Within PBE, orthorhombic PbHfSi2O8 in Pmmm is found to have a theoretical band gap of 0.3 eV. Within HSE06@PBE, In2Al3P5 in Imm2 (-2% biaxial strain in the (100) plane) is found to have a theoretical band gap of 1.9 eV. Within LAK, tetragonal CuCdCeO4 in I4mm (+1.5% uniaxial strain along [110]) is found to have a theoretical band gap of 0.0 eV. Within PBEsol, trigonal LuYO3 in P3m1 is found to have a theoretical band gap of 4.2 eV. Within r2SCANh, trigonal ScInCu2O4 in P-3m1 (on the lattice of Cu2InAlO4) is found to have a theoretical band gap of 1.9 eV. MgZn2O3 in Cmc21 (Cmc21 order with 56% unlike pairs) was studied in mBJ, where its theoretical band gap equals 3.3 eV. In experiments on MgZn2O3 (alloy, P63mc), the band gap is 3.99 eV (film, optical transmission). Ge2Si in P3m1 (+1.5% biaxial strain in the (0001) plane) was studied in HSE06@PBE, where its theoretical band gap equals 0.7 eV. Within PBEsol, trigonal PbSiGe2 in P3m1 (-0.75% uniaxial strain along [11-20]) is found to have a theoretical band gap of 0.0 eV. Within PBEsol0, neighborite (MgNaF3) is found to have a theoretical band gap of 10.0 eV. Within r2SCAN, cubic ZrAs in Fm-3m (+0.5% biaxial strain in the (001) plane) is found to have a theoretical band gap of 0.0 eV. When unstrained ZrAs (P63/mmc) is measured, the band gap is 0 eV (metallic, no gap). Within PBE+D3(BJ), cubic Li3Bi in Fm-3m is found to have a theoretical band gap of 0.4 eV. When Li3Bi (Fm-3m) is measured, the band gap is 0.7 eV (thermal gap). α-cristobalite GeO2 was studied in HSEsol, where its theoretical band gap equals 4.9 eV. In experiments on GeO2 (rutile, P42/mnm), the band gap is 4.68 eV.